{"compound": "Rb2GeS3", "space_group": "C2/m", "method": "DFT (PBE)", "mean atomic volume [Å^3/atom]": 32, "measured": "volume 30.40 Å³/atom (296 K, diffraction)"}
{"compound": "B-Nb2O5", "space_group": "C2/c", "method": "DFT (PBE)", "mean atomic volume [Å^3/atom]": 12, "measured": "volume 11.91 Å³/atom (diffraction)"}
{"compound": "YGaAl2N4", "space_group": "Cm", "method": "MACE-MPA-0 (machine-learned potential)", "mean atomic volume [Å^3/atom]": 13}
{"compound": "ZnO", "space_group": "F-43m", "system": "(111) in-plane biaxial strain of +3%", "method": "BLYP", "mean atomic volume [Å^3/atom]": 13, "measured": "unstrained ZnO (P63mc): volume 11.90 Å³/atom (298 K, diffraction)"}
{"compound": "InAlN2", "space_group": "P3m1", "method": "DFT (PBEsol)", "mean atomic volume [Å^3/atom]": 13}
{"compound": "Ti4C3", "space_group": "R3m", "system": "-1% strain applied along the [0001] axis", "method": "DFT (PBEsol)", "mean atomic volume [Å^3/atom]": 11}
{"compound": "SbNbTe4", "space_group": "P-6m2", "method": "PBE+D3(BJ)", "mean atomic volume [Å^3/atom]": 28}
{"compound": "Co2Cs2As2O7", "space_group": "Cm", "method": "PBE+U", "mean atomic volume [Å^3/atom]": 20}